1. AlB2N3 in I-4m2, tetragonal, -1.6% biaxial strain in the (001) plane: PBE0@PBE theoretical VBM–CBM gap 5.06 eV
2. GaAl2PSb2 in P3m1, trigonal, on the lattice of GaAl2PAs2: DFT-PBEsol theoretical VBM–CBM gap 0.00 eV
3. Nb2C in P-3m1, at 3 GPa: DFT (r2SCAN) theoretical VBM–CBM gap 0.00 eV [lab value: NbC0.5 (alloy, orthorhombic) at ambient pressure: band gap = 0 eV (a metal, no gap)]
4. double perovskite Ba2ZnMoO6: optB88-vdW theoretical VBM–CBM gap 2.28 eV
5. zinc-blende GaSb in F-43m, cubic, at 2 GPa: B3PW91 theoretical VBM–CBM gap 1.34 eV [lab value: GaSb (zincblende, F-43m) at ambient pressure: band gap = 0.7 eV (300 K)]
6. stishovite (SiO2) in P42/mnm: GW (G₀W₀@PBE) theoretical VBM–CBM gap 8.37 eV [lab value: optical gap = 8.75 eV (single crystal, 290 K, optical absorption threshold)]
7. rock-salt NaCl: WC theoretical VBM–CBM gap 5.09 eV [lab value: band gap = 8.5 eV (rock-salt, approximate)]
8. zinc telluride (ZnTe) in F-43m, cubic, +1% biaxial strain in the (001) plane: PBE0 theoretical VBM–CBM gap 2.80 eV [lab value: unstrained ZnTe (sphalerite, F-43m): band gap = 2.25 eV (at Γ)]
9. delafossite CuRhO2, -0.8% biaxial strain in the (0001) plane: hybrid DFT (HSE06) theoretical VBM–CBM gap 2.27 eV [lab value: CuRhO2 (R-3m): optical gap = 1.9 eV (roughly, at an unstated temperature, by diffuse reflectance, on a powder)]
10. cubic CsCdCl3 in Pm-3m, cubic: WC theoretical VBM–CBM gap 1.60 eV [lab value: CsCdCl3 (P63/mmc): optical gap = 4.75 eV (optical absorption)]
11. yttrium aluminum nitride (YAlN2) in P3m1, trigonal: GW (G₀W₀@PBEsol) theoretical VBM–CBM gap 2.71 eV
12. TiSi3C4 in P-4m2, tetragonal, -1% biaxial strain in the (001) plane: HSEsol theoretical VBM–CBM gap 1.78 eV
13. Na4HI3 in Pm-3m, cubic: HSE06@PBE theoretical VBM–CBM gap 3.92 eV
14. rhombohedral BaTiO3, at 5 GPa: GLLB-SC theoretical VBM–CBM gap 4.09 eV [lab value: BaTiO3 (tetragonal, P4mm) at ambient pressure: band gap = 3.2 eV (approximate)]
15. Be in P63/mmc: optB88-vdW theoretical VBM–CBM gap 0.00 eV [lab value: band gap = 0 eV (a metal, no gap)]
16. lanthanum aluminum germanide (LaAl2Ge2) in P-3m1, trigonal: DFT-PBEsol theoretical VBM–CBM gap 0.00 eV [lab value: band gap = 0 eV (a metal, no gap)]
17. β-Mg2Si: DFT (r2SCAN) theoretical VBM–CBM gap 0.44 eV [lab value: band gap = 0.77 eV (antifluorite, 0 K)]
18. ordered Sc0.5Al0.5YN2 in Cmmm, orthorhombic, on the lattice of ScIn2AlN4: rev-vdW-DF2 (remark: doubtful: so small a gap may close between the k-points) theoretical VBM–CBM gap 0.07 eV
19. wurtzite SiC, +1% biaxial strain in the (10-10) plane, other dimensions held: DFT-PBE theoretical VBM–CBM gap 2.26 eV [lab value: unstrained SiC (2H, P63mc): band gap = 3.3 eV (298 K, indirect, approximate)]
20. Mg3As2 in P-3m1, on the lattice of Mg3Sb2: DFT-PBE (remark: doubtful: the gap is so narrow that the bands may be crossed or inverted) theoretical VBM–CBM gap 0.03 eV [lab value: unstrained Mg3As2 (cubic, Ia-3): band gap = 2.6 eV]
21. Nowotny–Juza LiZnAs, at 12 GPa: GW (G₀W₀@PBE) theoretical VBM–CBM gap 1.27 eV [lab value: LiZnAs (F-43m) at ambient pressure: band gap = 1.5 eV (direct)]
22. lonsdaleite Si, at 2 GPa: GW (G₀W₀@PBE) theoretical VBM–CBM gap 0.86 eV [lab value: Si (4-layer polytype, P63/mmc) at ambient pressure: band gap = 1.2 eV (optical transmission)]
23. gallium aluminum oxide (GaAlO3) in R3m, rhombohedral, +1.5% biaxial strain in the (0001) plane: PBEsol+D3 theoretical VBM–CBM gap 2.30 eV [lab value: GaAlO3 (alloy, R-3c): band gap = 6.45 eV (film, XPS energy-loss onset)]
24. TaWMoAs3 in P3m1, on the lattice of TaWMoP3: PW91 theoretical VBM–CBM gap 0.00 eV